According to PBE+D3(BJ), Li2Nb4O11 (space group C2/m) (at 3 GPa) has a calculated smallest direct gap of 2.662 eV.
According to DFT-r2SCAN, W2TiVSe8 (space group Cmm2) has a formation energy of -0.53 eV per atom.
In the lab, NbO2 (I41/a) at ambient pressure shows a volume of 11.68 Å³/atom (diffraction). According to DFT-PBE, NbO2 (space group I41/amd) (at 6 GPa) has a volume of 11.6 Å³ per atom.
Experimentally, unstrained Ge (Fd-3m) has a volume of 22.63 Å³/atom (298 K, diffraction). At the SevenNet-l3i5 (machine-learned potential) level, hexagonal-diamond Ge (space group P63/mmc) (-0.75% biaxial strain in the (0001) plane) shows a volume of 23.7 Å³ per atom.
According to DFT-r2SCAN, IrNiSi (space group F-43m) has a density of states within about 0.2 eV of the Fermi level of 0.787 states/eV per atom and a mean Fermi velocity of 3.737 10⁵ m/s.
At the PBE+D3(BJ) level, Al4Se3Te3 (space group P2/m) shows a density of states within about 0.2 eV of the Fermi level of 0.182 states/eV per atom.
At the rev-vdW-DF2 level, InB2N2Sb (space group P3m1) (at 1.5 GPa) shows a density of states within about 0.2 eV of the Fermi level of 0.129 states/eV per atom.
In the lab, unstrained TaGe2 (P6222) shows a volume of 15.79 Å³/atom (diffraction). According to CHGNet 0.3.0 (machine-learned potential), TaGe2 (space group P6222) (+0.75% biaxial strain in the (0001) plane) has a volume of 16.5 Å³ per atom.